| Formula | Space group | Case | Method | V/N [A^3/atom] | measured |
|---|---|---|---|---|---|
| ordered Ta₀.₅Nb₀.₅C | R3̄m | +1.2% (0001) biaxial strain | DFT-PBE | 11.4 | - |
| hexagonal Ni2In | P63/mmc | at 12 GPa | MACE-MPA-0 (machine-learned potential) | 13.1 | Ni2In (P63/mmc) at ambient pressure: volume 13.56 Å³/atom (diffraction) |
| PbCdSe2 | P3m1 | at 2 GPa | DFT-PBEsol | 31.9 | - |
| fcc Ca | Fm3̄m | - | r²SCAN+D4 | 42.8 | volume 43.63 Å³/atom (299 K, diffraction) |
| ordered Sn₀.₇₅Si₀.₂₅ | P3m1 | - | PET-MAD-S 1.6 (machine-learned potential) | 31.3 | - |
| Fe₉Pd₂Pt | P4/mmm | - | MACE-MPA-0 (machine-learned potential) | 13.0 | - |
| ordered Ba₀.₂₅Sr₀.₂₅Ca₀.₅TiO₃ | I4/mmm | - | DFT-PBE | 12.1 | - |
| Cl₅O₄Re₂ | P1 | +0.75% (001) biaxial strain | r²SCAN+rVV10 | 21.5 | unstrained Cl5O4Re2 (P1): volume 22.82 Å³/atom (diffraction) |
| ordered PbZr₀.₅Ti₀.₅O₃ | Pmm2 | -2.25% (001) biaxial strain | DFT-PBE | 14.7 | - |
| ordered SnSe₀.₇₅S₀.₂₅ | Pm3̄m | - | DFT-PBE | 27.1 | - |
| NiRuSi₄ | P4/mmm | -1.5% (110) biaxial strain | DFT-PBE | 14.2 | - |
| rock-salt InN | Fm3̄m | - | DFT-PBE | 13.0 | InN (P63mc): volume 15.39 Å³/atom (diffraction) |
| ordered Hf₀.₁₂₅Ti₀.₈₇₅Si | Cm | - | DFT (r2SCAN) | 15.1 | - |
| GeSi₇W₃Zr | I4mm | - | DFT-PBEsol | 14.2 | - |
| ordered InP₀.₅Sb₀.₅ | P3m1 | -0.5% (112̄0) biaxial strain | DFT-PBEsol | 29.7 | - |
| beta-Sn3N4 | P63/m | - | CHGNet 0.3.0 (machine-learned potential) | 17.4 | - |